We ran r2SCAN+D3(BJ) on YScO3 [Imma] and found that its lowest optical phonon at the zone centre (negative if imaginary) is -103.1 cm⁻¹, its mean electronic relative permittivity is 4.349 and its long-wavelength refractive index (mean over directions) is 2.085.
We ran LDA on monoclinic MgZn3S4 (magnesium zinc sulfide) [No. 12] (remark: doubtful: the gap is so narrow that the bands may be crossed or inverted) and found that its calculated band gap is 0.11 eV. In the lab, Zn0.75Mg0.25S (alloy, P63mc) shows a band gap of 3.95 eV (film, 300 K, optical transmission).
We ran HISS on cubic RuGaGe (ruthenium gallium germanide) [No. 216] and found that its lowest optical phonon at the zone centre (negative if imaginary) is 179.5 cm⁻¹.
When tetragonal Ba2HfZrO6 (barium hafnium zirconium oxide) [No. 123] (biaxially strained by -1.6% in the (001) plane) is calculated with HLE17, the calculated band gap is 3.79 eV.
When orthorhombic Nb-Mo-Al compound NbMo2Al [No. 40] is calculated with SCAN (remark: doubtful: it includes the strain energy of another functional's geometry), the formation energy is -0.27 eV per atom.
We ran BLYP on Pd (uniaxially strained by +1.6% along [111]) and found that its resistivity times mean free path, ρλ (in the basal plane) is 4.585 10⁻¹⁶ Ω m², its resistivity times mean free path, ρλ (along c) is 5.531 10⁻¹⁶ Ω m², its energy relative to the unstrained cell is 1.399 meV/atom and its uniaxial stress, positive in tension is 1.740 GPa.
When rhombohedral BaTaN2 (barium tantalum nitride) [No. 166] is calculated with PBEsol, the elastic Debye temperature is 475.0 K.
When W2Ru2CN [Pm] is calculated with r2SCAN+SOC, the volume is 11.6 Å³ per atom.
We ran PBEsol on tetragonal Mg-Ni-In compound MgNiIn [No. 107] and found that its bulk modulus is 79 GPa.
We ran vdW-DF2 on trigonal LaYCu2Ge2 (lanthanum yttrium copper germanide) [No. 164] and found that its density of states within about 0.2 eV of the Fermi level is 0.289 states/eV per atom.
When monoclinic BaCaO4 (barium calcium oxide) [No. 12] is calculated with PBEsol, the highest zone-centre vibration of the computed cell is 943.5 cm⁻¹.
When tetragonal HfZr2SiO8 [No. 121] (under 20 GPa) is calculated with r2SCAN, the static dielectric constant is 18.5.
We ran HSE06 on tetragonal Mo-Ni-Ru compound MoNi2Ru [No. 123] (remark: without LO-TO splitting) and found that its highest zone-center phonon is 229 cm⁻¹.
We ran MACE-MPA-0 (machine-learned potential) on monoclinic Ge4SnSi2C [No. 6] (remark: doubtful: it relaxed to a cell whose proportions differ from the given one's by over 8%) and found that its shear modulus (Hill average) is 23.03 GPa, its Young's modulus (Hill average) is 61.96 GPa, its highest zone-centre vibration of the computed cell is 466.1 cm⁻¹, its energy of mixing from Ge4Si3C and Ge4Sn3C in the Pm structure is 30.27 meV/atom, its Poisson's ratio (Hill average) is 0.345 and its Vickers hardness (empirical estimate) is 3.478 GPa.
We ran PBEsol on monoclinic CdMg3Se2STe [No. 8] and found that its lowest optical phonon at the zone centre (negative if imaginary) is 52.18 cm⁻¹, its mean electronic relative permittivity is 5.473 and its long-wavelength refractive index (mean over directions) is 2.340.
When orthorhombic TiNiGe (titanium nickel germanide) [No. 62] ((001) biaxial strain, ε∥ = +1.5%, ε⊥ = 0) is calculated with PBEsol, the lowest optical phonon at the zone centre (negative if imaginary) is 105.6 cm⁻¹.
We ran HSE06 on hexagonal Ti-Ir-Ni-Zn compound Ti3Ir2NiZn3 [No. 189] (constrained to the Ti3Ir2NiAl3 lattice) and found that its calculated band gap is 0.00 eV.
We ran BLYP on trigonal MgLaIr2Ge2 (magnesium lanthanum iridium germanide) [No. 164] and found that its density of states within about 0.2 eV of the Fermi level is 0.540 states/eV per atom.
We ran PBEsol on Mg3BN3 [P63/m] (remark: doubtful) and found that its lattice thermal conductivity along the c axis at 300 K is 13.46 W/(m K).
We ran r2SCAN on cubic BeTe (beryllium telluride) [No. 216] (uniaxially strained by -1% along [001]) and found that its energy relative to the unstrained cell is 0.573 meV/atom and its uniaxial stress, positive in tension is -0.789 GPa.
We ran HSE06 on tetragonal La-Ru-Zn compound La3RuZn2 [No. 123] (biaxially strained by -2.4% in the (001) plane) and found that its calculated band gap is 0.00 eV.
When monoclinic Y2Se3 (yttrium selenide) [No. 12] ((001) biaxial strain, ε∥ = +3%, ε⊥ = 0) is calculated with HSE06, the calculated band gap is 2.17 eV.
We ran LDA on triclinic Ga2AsPSe6Te2 [No. 1] and found that its electron effective mass is 0.84 electron masses.
When orthorhombic Ti5Te (titanium telluride) [No. 65] is calculated with HSE06, the formation energy is -0.23 eV per atom.